Computed values

Formula & Symmetry & System & experiment & Method & Remark & Result \\
\hline
CoNiMo$_{2}$ & P3m1, #156 & - & - & DFT-PBEsol & - & density of states within about 0.2 eV of the Fermi level 0.984 states/eV per atom; mean Fermi velocity 3.066 10⁵ m/s; spin polarisation near the Fermi level -10.28 %; largest spin moment on one atom 0.705 μB \\
ordered Hf$_{0.25}$Zr$_{0.25}$Ti$_{0.5}$Se$_{2}$ & P422, #89 & - & - & MACE-MPA-0 (machine-learned potential) & - & lowest optical phonon at the zone centre (negative if imaginary) -47.93 cm⁻¹ \\
HfNbTa2Mo4 & P4/mmm & - & - & SevenNet-0 (machine-learned potential) & - & lowest optical phonon at the zone centre (negative if imaginary) 41.47 cm⁻¹ \\
ordered Al$_{0.5}$In$_{0.5}$Sb & R3m, #160 & - & - & PBE+D3 & - & energy relative to the P-4m2 order 7.945 meV/atom \\
Mg2CdZnO4 & P4/mmm & -1.5% biaxial strain in the (001) plane & - & SevenNet-l3i5 (machine-learned potential) & without LO-TO splitting & highest zone-center phonon 572 cm-1 \\
Pt$_{3}$Nb & Pm$\bar{3}$m, #221 & - & Pt3Nb (P21/m): volume 15.35 Å³/atom (diffraction) & DFT-PBEsol & - & volume 15.4 Å³/atom \\
TiZr4N5 & Immm & - & - & SevenNet-0 (machine-learned potential) & without LO-TO splitting & highest zone-center phonon 504 cm-1 \\
ordered Sn$_{1.5}$Ge$_{1.5}$N$_{4}$ & R3, #146 & - & - & PET-OMat-S (machine-learned potential) & - & shear modulus (Hill average) 56.50 GPa; Young's modulus (Hill average) 146.8 GPa; elastic constant C11 203.5 GPa; elastic constant C12 72.49 GPa; elastic constant C13 72.51 GPa; elastic constant C33 263.2 GPa \\
BiAlScLaO$_{6}$ & Pm, #6 & - & - & DFT (LDA) & - & hole mass (harmonic mean over directions) 2.460 m_e \\
SnHf$_{3}$O$_{8}$ & I$\bar{4}$2m, #121 & - & - & SevenNet-l3i5 (machine-learned potential) & - & lowest optical phonon at the zone centre (negative if imaginary) 22.02 cm⁻¹ \\
PtZrS$_{4}$ & C2/m, #12 & - & - & PET-OMAD-S+D3(BJ) (machine-learned potential) & - & bulk modulus 46 GPa \\
NbCl$_{5}$ & P2$_{1}$/c, #14 & - & NbCl5 (C2/m): band gap 2.7 eV & optB88-vdW & - & calculated smallest direct gap 2.047 eV \\
ordered GaSe$_{0.5}$S$_{0.5}$ & - & ultrathin sheet & - & DFT-PBE & - & electron affinity 3.71 eV \\
AlBN2 & P3m1 & - & - & MACE-MPA-0+D3(BJ) (machine-learned potential) & - & shear modulus (Hill average) 132.9 GPa; Young's modulus (Hill average) 334.6 GPa; elastic constant C11 413.7 GPa; elastic constant C12 148.7 GPa; elastic constant C13 89.36 GPa; elastic constant C33 616.2 GPa \\
Al$_{2}$In$_{4}$P$_{5}$As & Pmm2, #25 & - & - & DFT-HSE06 & - & calculated band gap 1.96 eV \\
HgCdMgSe$_{3}$ & P3m1, #156 & - & - & PET-OMat-S (machine-learned potential) & - & formation energy -0.68 eV/atom \\
Al$_{2}$NiRu & P4/mmm, #123 & -0.5% [100] uniaxial strain & - & DFT-PBEsol & - & calculated band gap 0.00 eV \\
GaAlO3 & Pnma & - & - & DFT-PBEsol & - & volume 8.9 Å³/atom \\
W3MoSe8 & P-6m2 & at 2 GPa & - & PBE+D3(BJ) & - & electron effective mass 0.45 m_e \\
Mg5CdO6 & C2/m & -0.75% biaxial strain in the (001) plane & - & DFT-PBEsol & - & energy relative to the unstrained cell 1.366 meV/atom; mean in-plane stress, positive in tension -2.662 GPa \\
orthorhombic Tb-Co-In-Ga compound TbCoIn2Ga2 & No. 63 & - & - & DFT-PBE & - & formation energy -0.28 eV/atom \\
rutile GeO2 & P42/mnm & - & band gap 4.68 eV (rutile, 10 K, optical absorption) & DFT (LDA) & - & calculated smallest direct gap 1.980 eV \\
ZnSn$_{3}$O$_{4}$ & Pmm2, #25 & +3% equibiaxial strain in (001) & - & PBE0@PBE & - & calculated smallest direct gap 3.194 eV \\
AlB5N4P2 & Cm & - & - & GFN1-xTB (tight binding) & - & volume 12.2 Å³/atom \\